DFT results

orthorhombic BaBiO2Cl (Cmcm), +2% (001) biaxial strain by HSEsol -> calculated band gap 4.4 eV; vs measured: unstrained BaBiO2Cl (Cmcm): band gap 3.71 eV (powder, UV-vis diffuse reflectance)
Ag2PbSnS4 (C2/m) by revPBE (remark: doubtful: it includes the strain energy of another functional's geometry) -> energy of formation -0.2 eV/atom
tetragonal Cd2SSe (P-4m2) by rev-vdW-DF2 (remark: without LO-TO splitting) -> top optical phonon 241 cm-1
orthorhombic Ta10Ge5Si (Fmm2), +2.4% (001) biaxial strain by PBEsol -> density of states within about 0.4 eV of the Fermi level 0.390 states/eV per atom, energy relative to the unstrained cell 21.28 meV/atom, mean in-plane stress, positive in tension 8.542 GPa
zinc-blende SiGe (F-43m) by r2SCAN -> volume 21 Å³/atom
monoclinic ScAlN2 (C2/m) by PBEsol -> energy relative to the Cm order -17.76 meV/atom
baddeleyite-type TaNO by PBE -> shortest distance from O to its first shell of neighbours 2.022 Å, longest distance from O to its first shell of neighbours 2.175 Å
B2 indium monotelluride by PBEsol -> energy of formation -0.1 eV/atom; vs measured: InTe (I4/mcm): formation enthalpy -17.2 kcal/mol (298 K)
monoclinic TaIrO4 (P21/c), at p = 15 GPa by MACE-MPA-0 (machine-learned potential) -> volume 10 Å³/atom
Sb4AlGaN6 (Cm) by r2SCAN -> mean electron mass 1.06 m_e
rhombohedral Mo6Al7 (R-3m) by SevenNet-0 (machine-learned potential) -> energy of formation -0.2 eV/atom
rhombohedral YLuScAlO6 (R3) by r2SCAN -> mean electron mass 2.11 m_e
monoclinic CoNiO2 (P2/m) by AM05 -> net moment 0.0 μB/atom
Ba2ZrTiO6 (Amm2), -1% biaxial strain in the (100) plane by rigid-ion Morse (force field) (remark: doubtful; without LO-TO splitting) -> top optical phonon 938 cm-1
hexagonal Ni4OF6 (P63mc) by PBE+U -> largest spin moment on one atom 1.850 μB
Hf5NbC3N3 (P3m1) by MACE-MPA-0 (machine-learned potential) (remark: without LO-TO splitting) -> top optical phonon 524 cm-1
tetragonal CaMgSn2 (P4/mmm), constrained to the CaZnSn2 lattice by PBE -> mean distance to the nearest neighbour 3.255 Å, mean distance from the Mg site to its 12 nearest neighbours 3.263 Å
monoclinic Pt2Pd2GeSi3 (Pm), +1% (001) biaxial strain by PET-OMAD-S (machine-learned potential) -> energy relative to the unstrained cell 2.003 meV/atom, mean in-plane stress, positive in tension 2.078 GPa
rhombohedral SiSn (R3m) by HSE06 -> calculated smallest direct gap 1.056 eV
tetragonal SrPbTi2O6 (I-42m) by r2SCAN (remark: doubtful: it includes the strain energy of another functional's geometry) -> energy of formation -3.0 eV/atom
trigonal MnFe2Co (P3m1) by r2SCAN+rVV10 -> volume 10 Å³/atom
Sr2PbNbO6 (I4/m) by MACE-MPA-0 (machine-learned potential) -> lowest optical phonon at the zone centre (negative if imaginary) -121.8 cm⁻¹
tetragonal AgPb4O4Cl (P4/n), under biaxial strain of -2.25% in the (001) plane, other dimensions fixed by rev-vdW-DF2 -> mean distance to the nearest neighbour 2.287 Å, shortest distance from Pb to its first shell of neighbours 2.231 Å, longest distance from Pb to its first shell of neighbours 2.288 Å
tetragonal Ba2HfZrO6 (P4/mmm), at p = 4.5 GPa by GLLB-SC (remark: doubtful) -> hole mass (harmonic mean over directions) 1.453 m_e
trigonal lanthanum lutetium oxide (P3m1), -2.4% (0001) biaxial strain by PBE -> energy relative to the unstrained cell 14.90 meV/atom, mean in-plane stress, positive in tension -6.881 GPa
trigonal TiMo2NbCo8 (P3m1) by PBEsol -> volume 12 Å³/atom
monoclinic ZrO2 (P21/c) by PBE0@PBE -> calculated smallest direct gap 6.386 eV; vs measured: smallest direct gap 5.3 eV (monoclinic, electron energy loss spectroscopy)
orthorhombic In2Ga2P3Sb (Amm2), shear strain of +1.5% between the [001] and [010] directions by LDA -> energy relative to the unstrained cell 0.761 meV/atom, shear stress 0.673 GPa
ZrNbN2 (P-6m2) by r2SCAN -> volume 11 Å³/atom
tetragonal Sr2CaSn3O9 (P4/mmm), at p = 4.5 GPa by r2SCAN (remark: doubtful) -> hole mass (harmonic mean over directions) 1.048 m_e
cubic Laves phase ScAl2 by PBEsol (remark: without LO-TO splitting) -> top optical phonon 475 cm-1
orthorhombic Rb2NiTe2 (Immm), shear strain of +4.5% between the [100] and [010] directions by PET-MAD-S 1.6 (machine-learned potential) -> lowest optical phonon at the zone centre (negative if imaginary) 40.79 cm⁻¹